Calculated properties

Compound, Symmetry, Case, Theory, Remark, Result, expt.
OsAsP, No. 10, -, HSE, -, ΔH_f -0.5 eV per atom, -
ordered AlTeCl0.5Br0.5, No. 8, -, HSE06+D3, -, theoretical bandgap energy 3.0 eV, -
Ti2NbVSi4, No. 47, "biaxial ε_∥ = -1.5%, (010) plane", r²SCAN, -, electronic density of states near the Fermi level (within about 0.2 eV) 0.459 states/eV per atom; ΔE vs. the undeformed cell 7.379 meV/atom; mean in-plane normal stress in the tension-positive convention -5.686 GPa, -
Y2ScGaN4, C2, -, MACE-MPA-0 (machine-learned potential), -, largest normal-mode wavenumber at the simulation cell's Brillouin-zone center 582.4 cm-1; energy difference ΔE with respect to the Pmm2 ordered configuration 8.084 meV/atom, -
CSi5, No. 21, -, MACE-MPA-0 (machine-learned potential), -, cell volume per atom 16 Å3/atom, -
Mg2CdI6, No. 12, at 8 gigapascals, rMS-RPBEl, -, orientationally averaged effective hole mass (harmonic average) 0.698 mₑ, -
Rb2NaFeBr6, Immm, spins up-up-down, B3LYP, -, largest local spin magnetic moment μ_spin 3.933 μB; energy relative to the FM-initialized state -9.672 meV per Fe atom, -
La2Y2PtCu3, No. 8, -, r²SCAN, -, ρ 7.455 g cm⁻³; average nearest-neighbor distance ⟨d_NN⟩ 2.828 Å; length of lattice vector a 9.048 Å; unit-cell parameter b 7.795 Å; c-axis lattice parameter 11.55 Å; lattice angle β of the conventional cell 113.0 deg, -
SnSb2Te4, No. 166, at 3 gigapascals, rev-vdW-DF2, -, cell volume per atom 31 Å3/atom, SnSb2Te4 (R-3m) at ambient pressure: volume = 31.94 Å³/atom (diffraction)
WNi2Si3, No. 26, "biaxial ε_∥ = -0.75%, (100) plane", GGA-PBEsol, -, electronic density of states near the Fermi level (within about 0.4 eV) 0.236 states/eV per atom; ΔE vs. the undeformed cell 1.278 meV/atom; mean in-plane normal stress in the tension-positive convention -2.195 GPa, -
Sc2NaInSe4, P2/m, -, r²SCAN, -, cell volume per atom 24 Å3/atom, -
MoPd8, No. 139, "biaxial ε_∥ = -1.5%, (001) plane", r2SCAN-L, "doubtful: the average over energy may be far from the value at the Fermi level itself, and can even change the other way", electronic density of states near the Fermi level (within about 0.2 eV) 0.837 states/eV per atom, -